Calculated properties

Pt4In in Imma, (001) surface, 6.9 Å film / HSE06 hybrid DFT / WF 4.40 eV
Ag1 Cu8 Pt3 in C2/m, No. 12 / EAM (force field) / mean atomic volume 12.4 Å3/atom
Ag1 Mo1 Zr6(100) surface in C2/m, No. 12, 4.7 Å slab / DFT-LDA (remark: doubtful: it includes the strain energy of another functional's geometry) / surface formation energy 1.71 J m⁻²
Al1 Y4 Zn1 in P4/mmm, No. 123 / DFT (PBEsol) / mean atomic volume 25.5 Å3/atom
Al1 C1 Ti3 in R-3m, No. 166 / HSE06 hybrid DFT / average DOS within approximately ±0.4 eV of the Fermi level 0.467 states/eV per atom
BaMg3 in P63/mmc / r2SCAN+rVV10 / mean atomic volume 33.8 Å3/atom
La3FeC3 in Cmcm / r2SCAN meta-GGA (remark: doubtful) / mean atomic volume 18.6 Å3/atom
Be12 W1 in I4/mmm, No. 139, neutral W vacancy (V_W), 52-atom supercell / DFT-LDA / average DOS within approximately ±0.4 eV of the Fermi level 0.168 states/eV per atom
Si5 Sn7 in Pm, No. 6, neutral Sn-on-Si antisite defect (Sn_Si) (site 4 of 5), 24-atom supercell / r2SCAN meta-GGA / calculated max. energy gap near E_F 0.246 eV / calculated energy gap between occupied and unoccupied states 0.246 eV
Pt1 Sn1 Y1(10-10) surface in P-62m, No. 189, 12.9 Å slab / r2SCAN+SOC / average DOS within approximately ±0.2 eV of the Fermi level 0.473 states/eV per atom
Sc2CoNiGa10 in P4/mmm, neutral Ga vacancy (next to 8 Ga and 4 Sc), 28-atom cell, from the pure elements / DFT (PBEsol) / formation enthalpy 1.20 eV
Nb1 Rh5 Si1 in P4/mmm, No. 123 / BEEF-vdW / average DOS within approximately ±0.4 eV of the Fermi level 0.747 states/eV per atom
Al5 Ga2 N7(100) surface in C2/m, No. 12, 9.1 Å slab / r2SCAN+D3(BJ)+SOC (remark: doubtful: the cells may differ in a second way, such as a distortion that only some of them made, so their differences needn't come from the stated change) / conduction band minimum below the vacuum level 2.60 eV
WMoS4 in Cm, sheet, 2 layers / r2SCAN+D3(BJ) / calculated energy gap 1.34 eV [measured: WMoS4 (alloy, P63/mmc): optical gap 1.87 eV (1 layer, reflectance contrast at room temperature)]
PtNi3Al6 in P3m1, (11-20) surface, 8.1 Å film / HSE06 hybrid DFT (remark: doubtful: it includes the strain energy of another functional's geometry) / surface formation energy 1.76 J m⁻²
La8AuZn2 in C2/m / HSE06 hybrid DFT (remark: doubtful: it includes the strain energy of another functional's geometry) / enthalpy of formation -0.26 eV atom⁻¹
La1 O1 Sr1 in P-1, No. 2, neutral Sr vacancy (V_Sr) (12-fold site), 36-atom supercell, referenced to the pure elements / HSE06 hybrid DFT (remark: doubtful: it includes the strain energy of another functional's geometry) / formation enthalpy 1.05 eV
YAlO3, (010) film, about 11 Å thick (on the ordered crystal's own axes), with S for the outermost O / HSE06 hybrid DFT / ionization potential 7.04 eV
Ni5 Ti1, slab model of the (010) surface, ca. 10 Å thick / DFT (PBEsol) / lattice parameter a 3.522 Å / b lattice parameter 3.548 Å / average nearest-neighbor distance 2.446 Å / vertical distance between the top and bottom atoms 8.701 Å
Nb2Co in I4/mcm, (101) surface, 7.7 Å film / r2SCAN+rVV10 / WF 4.20 eV
Al2 La1 Si2 in Fmmm, No. 69 / DFT (PBEsol) / bulk modulus 87 GPa
Cd2 S3 Se3 Zn4 in Cm, No. 8 / PET-MAD-S 1.6 (machine-learned potential) / mean atomic volume 23.0 Å3/atom
Ba1 O6 Rh1 Te1(11-20) surface in P312, No. 149, 10.5 Å slab / r2SCAN meta-GGA / total magnetic moment per atom 0.00 μ_B/atom
Cu4 K8 Ra1 Rb11 Sb8 in R3m, No. 160 / TM / calculated max. energy gap near E_F 0.961 eV / calculated energy gap between occupied and unoccupied states 0.000 eV